According to r2SCAN, NaAlO2 in Pna21 has a V/N of 12.3 Å³/atom.
According to r2SCAN, Sc2Hf3Ge4 in Pnma has a V/N of 19.2 Å³/atom.
According to r²SCAN+U, PdV2O6 in P-1 has a V/N of 11.4 Å³/atom.
According to HSE06+D3, Sb4Te3Se3 in Cm has a V/N of 27.9 Å³/atom.
At the r2SCAN level, Sc7C5 in C2/m shows a V/N of 14.2 Å³/atom.
According to r²SCAN+rVV10, Tl2HfTe3 in P21/m has a V/N of 33.0 Å³/atom.
At the r2SCAN level, NiTiF6 in R-3 shows a V/N of 12.5 Å³/atom.
At the r2SCAN level, Ni2AlSi3 in P-4m2 shows a V/N of 13.2 Å³/atom.
According to HSE06, alpha-Ga2O3 in R-3c has a V/N of 9.6 Å³/atom. In experiments on Ga2O3 (C2/m), the volume is 10.44 Å³/atom (273 K, diffraction).
According to r2SCAN, Y3TeSe3 in I4132 has a V/N of 29.4 Å³/atom.
At the HSE06+D3 level, BS in R3m shows a V/N of 13.2 Å³/atom.
According to r2SCAN, Sr3Au4Si4 in Immm has a V/N of 22.2 Å³/atom.
At the r2SCAN level, Tm2CdIn5 in Pbam shows a V/N of 23.5 Å³/atom.
At the r2SCAN level, Ca2PbGeN4 in Pmn21 shows a V/N of 15.9 Å³/atom.
At the r²SCAN+U level, BaCr2O4 in Pmmn shows a V/N of 13.5 Å³/atom. When BaCr2O4 (Pmmn) is measured, the volume is 13.37 Å³/atom (diffraction).
According to r2SCAN, orthorhombic Cu2GeSe3 in Imm2 has a V/N of 21.6 Å³/atom. When Cu2GeSe3 (Cc) is measured, the volume is 21.48 Å³/atom (293 K, diffraction).
According to r2SCAN, PrAgZn in Imm2 has a V/N of 22.6 Å³/atom.
At the r²SCAN+rVV10 level, Nb3B2 in P4/mbm shows a V/N of 12.6 Å³/atom.
At the r2SCAN level, Sn3WO6 in P1 shows a V/N of 15.9 Å³/atom.
According to r²SCAN+U, SmMnAlO5 in Pbam has a V/N of 10.9 Å³/atom.
According to r2SCAN, Hf2Zr3Ge4 in P21/c has a V/N of 19.1 Å³/atom.
According to r²SCAN+rVV10, BaZn2O3 in Immm has a V/N of 13.1 Å³/atom.
According to r²SCAN+rVV10, beta-RuP4 in P-1 has a V/N of 15.5 Å³/atom. Experiment gives it a volume of 15.44 Å³/atom (diffraction).
According to r2SCAN, InTa2Se4 in Imm2 has a V/N of 24.9 Å³/atom.